BaNaP in P-62m by GGA-PBEsol => computed band gap 0.80 eV
orthorhombic PtSi, neutral Si interstitial, 32-atom cell by GGA-PBE => largest shift of a host atom 0.342 Å
AlNb2C MAX phase in P63/mmc by PET-OMAD-S (machine-learned potential) => formation energy -0.58 eV/atom
TaNbO5 in Pmc21 by DFT-LDA (remark: doubtful: it includes the strain energy of another functional's geometry) => formation energy -2.99 eV/atom
rutile SnO2 in P42/mnm, (100) slab, 11.9 Å film by PET-OMAD-S (machine-learned potential) => surface energy 1.29 J/m2
AlTiC2 in R-3m, neutral Ti-on-Al antisite, 28-atom cell by GGA-PBE => density of states within about 0.4 eV of the Fermi level 0.406 states/eV per atom
BiLaSr in I4/mmm by PET-OMat-S (machine-learned potential) => bulk modulus 30 GPa
MgSn4GeO6, sheet by r²SCAN (remark: doubtful) => electron affinity 2.74 eV
ordered In0.25Ga0.25Al0.5N in P-42m, neutral In-on-Al antisite, 32-atom cell by GGA-PBE => mean outward shift of the defect site's first shell of neighbours 0.218 Å, largest shift of a host atom 0.218 Å
Se5S in P1, Sb substituting for Se (site 2 of 5), 10% Sb by rev-vdW-DF2 => lattice constant b 6.475 Å, lattice constant c 6.528 Å, mean distance from the doped site to its 2 nearest neighbours 2.712 Å, change in volume per atom 0.870 %
ordered BaZr0.5Ti0.5O3 in Amm2 by GGA-PBEsol => computed band gap 2.70 eV; vs observed: BaZr0.5Ti0.5O3 (alloy, Pm-3m): band gap = 3.3 eV (diffuse reflectance)
ZrTi2N3 in Immm by MACE-MPA-0 (machine-learned potential) (remark: without LO-TO splitting) => highest zone-center phonon frequency 543 cm-1
Sc3CoC4 in Immm, (100) surface, 5.1 Å film by GGA-PBEsol => surface energy 2.52 J/m2
Mg2TiGeO6 in R3 by GGA-PBE (remark: doubtful) => mean electron effective mass 2.20 m_e
NbTiO4 in I-4m2, (100) slab, 5.9 Å film by GGA-PBE => mean distance to the nearest neighbour 1.909 Å, distance between the film's outermost nuclei 4.773 Å, shortest distance between two atoms 1.804 Å
In2GaSb3 in P3m1 by GGA-PBEsol => lattice constant a 4.516 Å, lattice constant c 11.08 Å
RhSi in P21/c, (010) surface, 4.6 Å film by GGA-PBE => mean distance to the nearest neighbour 2.376 Å, distance between the film's outermost nuclei 2.839 Å, shortest distance between two atoms 2.360 Å
ordered Hf2.5Zr0.5GaN in Cm by GGA-PBEsol => density 11.86 g/cm³, mean distance to the nearest neighbour 2.333 Å, lattice constant a 11.22 Å, lattice constant b 3.316 Å, lattice constant c 8.663 Å, β of the conventional cell 90.00 °
Cd2BaSb2 in P-3m1, (10-11) slab, 11.0 Å film by GGA-PBEsol => surface energy 0.33 J/m2
α-SnO in P4/nmm, sheet, 1 layer by r2SCAN+rVV10 (remark: doubtful: it includes the strain energy of another functional's geometry) => formation energy -1.37 eV/atom
Ga4AlN5 in R3m, Si substituting for Ga (site 2 of 4), 1 in 16 by MACE-MPA-0 (machine-learned potential) => substitution energy -1.01 eV
chalcostibite CuSbS2 in Pnma by PET-OMat-S (machine-learned potential) => volume 21.2 Å³/atom; vs observed: volume = 20.69 Å³/atom (diffraction)
HgS in P63mc, (10-10) slab, 3.6 Å film by revTPSS (remark: doubtful: it includes the strain energy of another functional's geometry) => surface energy 0.14 J/m2
In2GaAl2P5 in Cm, Pb substituting for In (site 2 of 2), 1 in 6 by GGA-PBE (remark: doubtful: the moment doesn't fit the electron count, so bands are partly filled on this k-mesh) => computed widest gap near the Fermi level 0.810 eV, computed gap between filled and empty levels 0.000 eV